First-principles data

Calculations on YTaB4 (Pmmm) with PET-OMAD-S (machine-learned potential) (remark: without LO-TO splitting) yield a highest Γ-point phonon frequency of 841 cm^-1.
Calculations on Ag3Cu3AlSn (Pm) with MACE-MPA-0 (machine-learned potential) (remark: without LO-TO splitting) yield a highest Γ-point phonon frequency of 236 cm^-1.
With PBE+D3, we obtain for InGaS2 (P63mc) (remark: without LO-TO splitting) a highest Γ-point phonon frequency of 320 cm^-1.
Calculations on InAlSb2 (P-4m2) ((001) in-plane biaxial strain of -2.25%) with GGA-PBE (remark: without LO-TO splitting) yield a highest Γ-point phonon frequency of 312 cm^-1.
Calculations on VMoCo2Si2 (P-4m2) with SevenNet-l3i5 (machine-learned potential) (remark: without LO-TO splitting) yield a highest Γ-point phonon frequency of 396 cm^-1.
Calculations on HfZrSnO6 (P3m1) with MACE-MPA-0 (machine-learned potential) (remark: without LO-TO splitting) yield a highest Γ-point phonon frequency of 600 cm^-1.
Experiment gives InN (F-43m) a highest zone-centre phonon of 457 cm⁻¹ (film, Raman scattering). With PBE+D3, we obtain for InN (+1.5% biaxial strain in (0001), no Poisson relaxation) (remark: without LO-TO splitting) a highest Γ-point phonon frequency of 529 cm^-1.
With EAM (force field), we obtain for FeCoPd2 (I-4m2) (remark: without LO-TO splitting) a highest Γ-point phonon frequency of 242 cm^-1.
With GGA-PBE, we obtain for B2AlP2As (P3m1) (+1.2% uniaxial strain along [0001]) (remark: without LO-TO splitting) a highest Γ-point phonon frequency of 724 cm^-1.
Calculations on Sr3HfMn2O9 (P4mm) with PET-OMat-S (machine-learned potential) (remark: without LO-TO splitting) yield a highest Γ-point phonon frequency of 698 cm^-1.
With GGA-PBEsol, we obtain for SrAl4 (I4/mmm) (remark: without LO-TO splitting) a highest Γ-point phonon frequency of 372 cm^-1.
With MACE-MPA-0 (machine-learned potential), we obtain for CoNi7Al8 (Pmmm) (remark: without LO-TO splitting) a highest Γ-point phonon frequency of 354 cm^-1.
With PET-OMAD-S (machine-learned potential), we obtain for a two-dimensional (2D) nanosheet of WMoS4 (+1.5% equibiaxial in-plane strain) (remark: without LO-TO splitting) a highest Γ-point phonon frequency of 444 cm^-1.
Calculations on In2AlAs2Sb (Imm2) (+2% strain applied along the [001] axis) with DFT-LDA (remark: without LO-TO splitting) yield a highest Γ-point phonon frequency of 333 cm^-1.
With PBE+D3, we obtain for HAsTe3 (R-3) (remark: without LO-TO splitting) a highest Γ-point phonon frequency of 664 cm^-1.
Calculations on B2 PdLi ((001) in-plane biaxial strain of -1%) with PET-OMAD-S (machine-learned potential) (remark: without LO-TO splitting) yield a highest Γ-point phonon frequency of 398 cm^-1.
With SevenNet-0 (machine-learned potential), we obtain for BiSc6InN8 (C2/m) (remark: without LO-TO splitting) a highest Γ-point phonon frequency of 563 cm^-1.
Calculations on MgGeNSb (P3m1) with MACE-MPA-0 (machine-learned potential) (remark: without LO-TO splitting) yield a highest Γ-point phonon frequency of 622 cm^-1.
With GGA-PBE, we obtain for Ni3Al (Fm-3m) (at the lattice parameters of Ni3Sn) (remark: without LO-TO splitting) a highest Γ-point phonon frequency of 239 cm^-1.
Calculations on Mg2SnSe3 (Immm) with r²SCAN (remark: without LO-TO splitting) yield a highest Γ-point phonon frequency of 238 cm^-1.
With MACE-MPA-0 (machine-learned potential), we obtain for rock-salt ZrN (Fm-3m) (+3% biaxial strain in the (001) plane) (remark: without LO-TO splitting) a highest Γ-point phonon frequency of 420 cm^-1.
With PET-MAD-S 1.6 (machine-learned potential), we obtain for Cs2AuSbBr6 (P4/mmm) (remark: without LO-TO splitting) a highest Γ-point phonon frequency of 149 cm^-1.
Calculations on InGa2P3 (I-4m2) with r²SCAN (remark: without LO-TO splitting) yield a highest Γ-point phonon frequency of 364 cm^-1.
Experimentally, unstrained Te (P3121) has a highest zone-centre phonon of 141.2 cm⁻¹ (powder, Raman). With PBE+D3(BJ), we obtain for t-Te (+1.6% strain applied along the [11-20] axis) (remark: without LO-TO splitting) a highest Γ-point phonon frequency of 128 cm^-1.